Formula, Space group, System, measured, Method, Remark, Result
trigonal ordered W0.375Mo0.625N, "P3m1, trigonal", P = 6 GPa, -, PW91, -, density of states within about 0.4 eV of the Fermi level 0.377 states/eV per atom
orthorhombic SnTe (stannous telluride), "Pnma, orthorhombic", -, "SnTe (NaCl type, Fm-3m): band gap 0.18 eV (at L)", r²SCAN, doubtful: the gap is so narrow that the bands may be crossed or inverted, computed band gap 0.1 eV
Ta2O5, Pmmn, on the lattice of V2O5, -, PBEsol, -, hole mass (harmonic mean over directions) 1.881 m_e
monoclinic Ag2PbO2 (silver plumbite), "C2/c, monoclinic", -, volume 17.30 Å³/atom (diffraction), revPBE, -, volume 19 Å³ per atom
monoclinic Al3In2N3Sb2, "Cm, monoclinic", -, -, PET-OMAD-S (machine-learned potential), without LO-TO splitting, highest zone-center phonon frequency 672 cm⁻¹
Ni2GeSi, P21/m, +2% biaxial strain in the (001) plane, -, MACE-MPA-0 (machine-learned potential), -, volume 13 Å³ per atom
Ag2HCl, R-3m, -, -, SevenNet-l3i5 (machine-learned potential), -, formation energy 0.0 eV per atom
hexagonal SiO2 (silicon(IV) oxide), "P6_322, hexagonal", ε_biax = +1.2% in the (0001) plane, "unstrained SiO2 (P42/mnm): optical gap 8.75 eV (single crystal, 290 K, optical absorption threshold)", PBE, -, computed smallest direct gap 5.441 eV
monoclinic Au10SnBi intermetallic, "C2, monoclinic", -, -, PBE, -, density of states within about 0.4 eV of the Fermi level 0.314 states/eV per atom
Ge2SiN4, Cc, at 8 GPa, -, mBJ, -, computed smallest direct gap 4.125 eV
cubic NaCu2 intermetallic, "Fd-3m, cubic", lattice parameters set to NaAg2 values, -, MACE-MPA-0 (machine-learned potential), -, shear modulus (Hill average) 11.42 GPa; Young's modulus (Hill average) 24.75 GPa; elastic constant C11 23.48 GPa; elastic constant C12 3.11 GPa; elastic constant C44 12.33 GPa; Poisson's ratio (Hill average) 0.083
tetragonal rubidium copper oxide RbCuO, "I4/mmm, tetragonal", initial structure: I4/mmm, -, revPBE+D3(BJ), -, computed smallest direct gap 1.331 eV